crystal; space group; functional; volume [Å³/atom]; experimental value
tetragonal MgNaAs; P4/nmm; PBE+D3(BJ); 22.4; volume 23.26 Å³/atom (diffraction)
tetragonal Hf₄Co₄Si₇; I4/mmm; r2SCAN; 13.6; -